Simulation summary

DSH predicts that tetragonal germanium diselenide (GeSe2) (I-42d) has a calculated widest gap in the density of states around E_F of 3.099 eV and a calculated energy gap between occupied and unoccupied states of 3.099 eV. In experiments on GeSe2 (P21/c), the band gap is 2.74 eV (at an unstated temperature). r²SCAN0 gives rhombohedral cadmium indium aluminum oxide Cd3InAlO6 (R3m) a calculated widest gap in the density of states around E_F of 2.444 eV and a calculated energy gap between occupied and unoccupied states of 2.444 eV. r2SCAN meta-GGA predicts that a neutral As-on-P antisite (site 3 of 4) in InGa3P2As2 (R3m) (48-atom cell) has a calculated widest gap in the density of states around E_F of 0.650 eV and a calculated energy gap between occupied and unoccupied states of 0.650 eV. rev-vdW-DF2 gives a neutral N vacancy defect (next to 1 Ga, 1 Sc and 2 Y) in monoclinic yttrium scandium gallium nitride YSc2GaN4 (Pm) (periodic cell with 32 atoms) a calculated widest gap in the density of states around E_F of 1.067 eV and a calculated energy gap between occupied and unoccupied states of 0.064 eV. DD-r²SCANH predicts that a neutral Zn vacancy (site 3 of 3) in KNaZn3O4 (Cm) (27-atom cell) (remark: doubtful) has a calculated widest gap in the density of states around E_F of 1.568 eV. HSE06 hybrid DFT gives a neutral Ga vacancy defect (site 1 of 4) in monoclinic Ga2Al2As3Sb (Cm) (periodic cell with 48 atoms) (remark: doubtful: the moment doesn't fit the electron count, so bands are partly filled on this k-mesh) a calculated widest gap in the density of states around E_F of 0.293 eV, a calculated energy gap between occupied and unoccupied states of 0.000 eV, a cell spin magnetic moment of 1.503 μ_B and a largest single-site spin moment (m_max) of 0.334 μ_B. HISS gives triclinic ZnFePO5 (P-1) (remark: doubtful) a calculated widest gap in the density of states around E_F of 4.481 eV. mBEEF gives In5Al3As8 (Cm) a calculated widest gap in the density of states around E_F of 0.813 eV and a calculated energy gap between occupied and unoccupied states of 0.813 eV. MS-PBEl gives Na on the Ca site (4-fold site) in orthorhombic calcium hafnate (CaHfO3) (Cmcm) (substituted fraction x = 1/8) a calculated widest gap in the density of states around E_F of 4.447 eV and a calculated energy gap between occupied and unoccupied states of 0.000 eV. DD-RSH-CAM predicts that monoclinic potassium sodium indium iodide K2NaInI4 (P2/m) has a calculated widest gap in the density of states around E_F of 4.441 eV and a calculated energy gap between occupied and unoccupied states of 4.441 eV. DD-r²SCANH gives Zr on the vanadium site in palmierite-type barium orthovanadate (substituted fraction x = 1/4) (remark: doubtful) a calculated widest gap in the density of states around E_F of 3.084 eV. In experiments on undoped Ba3V2O8 (R-3m), the band gap is 3.8 eV (powder, diffuse reflectance). DFT (PBEsol) gives antiperovskite Na3TeH a calculated widest gap in the density of states around E_F of 2.648 eV and a calculated energy gap between occupied and unoccupied states of 2.648 eV. HSE06 hybrid DFT gives Ba on the K site in monoclinic potassium cyanamide (K2CN2) (C2/m) (substituted fraction x = 1/14) a calculated widest gap in the density of states around E_F of 3.916 eV and a calculated energy gap between occupied and unoccupied states of 0.000 eV. rVV10 predicts that tetragonal phosphonium bromide (PH4Br) (P4/nmm) has a calculated widest gap in the density of states around E_F of 3.924 eV and a calculated energy gap between occupied and unoccupied states of 3.924 eV. HSE06 hybrid DFT gives Al on the In site (site 3 of 3) in orthorhombic scandium indium nitride Sc4In3N7 (Imm2) (substituted fraction x = 1/6) a calculated widest gap in the density of states around E_F of 2.224 eV and a calculated energy gap between occupied and unoccupied states of 2.224 eV. HISS gives AgIn5S4Se4 (P-42m) a calculated widest gap in the density of states around E_F of 1.567 eV and a calculated energy gap between occupied and unoccupied states of 1.567 eV.